First-principles data

Task: estimate the PBEsol result for rock-salt HgTe.
Answer: atomic volume 27.0 Å³ per atom
Measurements on HgTe (F-43m) find a volume of 33.50 Å³/atom (diffraction).

Task: estimate the r²SCAN result for a (001) slab of FeP4 (C2221) (thickness t = 10.9 Å).
Answer: surface energy σ 1.23 J m-2